PbFe2O(PO4)2 (Pmc2_1, #26) was studied in r2SCAN+U, where its average volume per atom equals 13 Å3/atom.

In experiments on CdSnP2 (I-42d), the band gap is 1.17 eV. CdSnP2 chalcopyrite was studied in an optimally tuned hybrid with spin-orbit coupling, where its computed band gap equals 1.1 eV.